DFT results

Formula  Space group  System  Method  Remark  Result  experimental value
Ba2Mg4Te5S  C2  -  mBEEF  -  hole mass (harmonic mean over directions) 0.420 m_e  -
BeCd3Te4  P-43m  Ga substituting for Cd, 1 in 12  r2SCAN  -  lattice constant a 6.328 Å; mean distance from the doped site to its 4 nearest neighbours 2.800 Å; change in volume per atom -0.041 %  -
(100) perovskite-type cadmium metagermanate surface  -  film thickness 10.6 Å  HSE06  -  electron affinity 4.1 eV  -
cuprous phosphide (Cu3P)  P63cm, #185  Sb_P defect, 1 out of 6  PBEsol  -  density of states within about 0.4 eV of the Fermi level 0.187 states/eV per atom  -
elemental silicon (Si)  P21/m, #11  (001) surface plane, 15.7 Å slab, dangling bonds saturated with H  HSE06  -  calculated band gap 0.9 eV  bulk Si (phase not stated): band gap 1.12 eV (indirect, intrinsic)
WCo3  Pmmn, #59  -  r2SCAN  -  lattice constant a 4.090 Å; lattice constant b 5.076 Å; lattice constant c 4.400 Å; density 13.11 g/cm³; mean distance to the nearest neighbour 2.491 Å; shortest distance between two atoms 2.481 Å  -
AgInTe2  I-42d  -  HSE06  -  volume 34 Å³ per atom  volume 33.02 Å³/atom (diffraction)
HfZr3P4  P3m1  -  OFR2  -  density of states within about 0.4 eV of the Fermi level 0.309 states/eV per atom  -
BaBr2F8  I-4  neutral F vacancy (site 3 of 4), 44-atom cell  PBEsol  -  net spin moment of the cell 1 μB; largest spin moment on one atom 0.306 μB  -
Ca2RuZn3  R-3m, #166  Sr_Ca defect, 1 out of 8  HSE06  -  density of states within about 0.4 eV of the Fermi level 0.414 states/eV per atom  -
dizirconium silicide (Zr2Si)  P-62m, #189  (10-10) surface plane, film thickness 12.7 Å  r2SCAN  -  density of states within about 0.2 eV of the Fermi level 0.824 states/eV per atom  -
alpha-molybdic oxide  -  Pd_Mo defect, doped with 25% palladium  PBEsol+U+SOC  -  net spin moment of the cell 2.053 μB; largest spin moment on one atom 0.740 μB; largest orbital moment on one atom, in size 0.017 μB  -
Pt2Ni3CuAl6  Cm, #8  Ag_Pt defect (next to 8 Al, 1 Cu, 4 Ni and 1 Pt), 1 out of 6  PBEsol  -  density of states within about 0.4 eV of the Fermi level 0.296 states/eV per atom  -
Nb11Mo  C2/m, #12  V_Nb⁰ defect (site 5 of 5), simulation box of 36 atoms  r2SCAN  -  largest shift of a host atom 0.222 Å  -
LaFAt2  R3m  sheet, 3 layers  r²SCAN+D3(BJ)  doubtful: the result may have an error that comes from the set-up or the analysis  ionization energy 6.0 eV  -
Au2Al  Cmc21, #36  V_Au⁰ defect (10-fold site), simulation box of 36 atoms  PBEsol  -  density of states within about 0.4 eV of the Fermi level 0.300 states/eV per atom  -
Nb2MoGa2  P4/mbm, #127  -  PET-MAD-S 1.6 (machine-learned potential)  -  volume 16 Å³ per atom  -
(100) Cu8P surface  I4/mmm, #139  film thickness 15.1 Å  r2SCAN  -  calculated band gap 0.0 eV  -
CsCrI3  Pbcn  Cl substituting for I (site 1 of 2), 1 in 24  HSE06  doubtful: it includes the strain energy of another functional's geometry  substitution energy -0.9 eV  -
ScAlAs2S8  P-4, #81  -  r²SCAN+D3(BJ)-ATM  -  electron effective mass 0.69 electron masses  -
germanium oxide (GeO2)  I-42d, #122  V_O⁰ defect, 24-atom simulation cell, Ge-rich chemical potentials  PET-OMat-S (machine-learned potential)  -  formation energy 0.5 eV  -
LaLu3O6  Cm  -  r2SCAN  -  volume 14 Å³ per atom  -
La6ZnIn  I4/mmm  -  HSE06  -  density of states within about 0.2 eV of the Fermi level 1.036 states/eV per atom  -
Pb4Sn4Se2Te3S3  Pm, #6  -  PBEsol  -  density 6.950 g/cm³; mean distance to the nearest neighbour 2.866 Å; lattice constant a 7.506 Å; lattice constant b 4.295 Å; lattice constant c 14.58 Å; β of the conventional cell 99.39 °  -